[PET-OMAD-S (machine-learned potential)] AuSn2 (Pbca): volume = 24 Å³/atom; vs experiment: volume 23.88 Å³/atom (diffraction)
[LDA] BaSrLiReO6 (F-43m): volume = 12 Å³/atom
[vdW-DF-C09] double perovskite Ca2ZnWO6: volume = 12 Å³/atom
[PBEsol] MoPO5 (P4/n): volume = 12 Å³/atom; vs experiment: MoPO5 (Cc): volume 12.23 Å³/atom (300 K, diffraction)
[PBEsol] Ba4Si7Ge (C2): volume = 25 Å³/atom
[PET-OMAD-S (machine-learned potential)] In2AlGaN4 (P3m1): volume = 13 Å³/atom
[PBE+D3(BJ)] CuSnO2 (P4mm): volume = 16 Å³/atom
[PBE] Mo12CoPtAl2 (Fm-3): volume = 15 Å³/atom
[PBE] bcc indium: volume = 28 Å³/atom; vs experiment: In (I4/mmm): volume 26.02 Å³/atom (diffraction)
[PET-OMAD-S (machine-learned potential)] WAs (P6_3mc): volume = 17 Å³/atom
[r2SCAN+rVV10] SnPb5S4Se2 (Cmmm): volume = 27 Å³/atom
[SevenNet-0 (machine-learned potential)] cubic strontium stannate: volume = 14 Å³/atom; vs experiment: SrSnO3 (Pnma): volume 13.13 Å³/atom (diffraction)
[MACE-MPA-0 (machine-learned potential)] ZrTiO4 (Cmmm): volume = 12 Å³/atom
[SevenNet-0 (machine-learned potential)] TiSiC2 (P6_3mc): volume = 12 Å³/atom
[PBEsol] CsSnICl2 (P4/mmm): volume = 38 Å³/atom
[CHGNet 0.3.0 (machine-learned potential)] zinc-blende gallium nitride: volume = 12 Å³/atom; vs experiment: GaN (P63mc): volume 11.52 Å³/atom (diffraction)
[PBEsol] Li2In2Ta3NbN8 (C222): volume = 11 Å³/atom
[PBEsol] Al2TaNbO8 (Cm): volume = 12 Å³/atom
[r2SCAN] orthorhombic barium germanate: volume = 17 Å³/atom
[PET-OMat-S (machine-learned potential)] InGaN2 (P3m1): volume = 14 Å³/atom
[PBE] PdPtS2 (P2/m): volume = 19 Å³/atom
[PBEsol] Cu3Sn (P6_3/mmc): volume = 14 Å³/atom; vs experiment: Cu3Sn (Cmcm): volume 14.27 Å³/atom (293 K, diffraction)
[r2SCAN] Ir2Rh3NiAl6 (Pmmm): volume = 13 Å³/atom
[PBE] Mg2Zn2SnSiO8 (Imm2): volume = 11 Å³/atom
[PET-OMAD-S (machine-learned potential)] Ga3PAs2 (Imm2): volume = 22 Å³/atom
[rev-vdW-DF2] alpha-tin monoxide (P4/nmm): volume = 18 Å³/atom; vs experiment: volume 17.48 Å³/atom (diffraction)
[PW91] Cr2VO4 (Fd-3m): volume = 11 Å³/atom
[PBE] indium(III) telluride (Imm2): volume = 38 Å³/atom; vs experiment: In2Te3 (F-43m): volume 35.18 Å³/atom (diffraction)
[PBEsol+D3] In2TeSe (P63mc): volume = 32 Å³/atom
[Stillinger-Weber (force field)] Hg6SeTe5 (Cm): volume = 33 Å³/atom
[MACE-MPA-0 (machine-learned potential)] TiVCo4Sn2 (P4/mmm): volume = 14 Å³/atom
[EAM (force field)] FeNiPt2 (P4/mmm): volume = 13 Å³/atom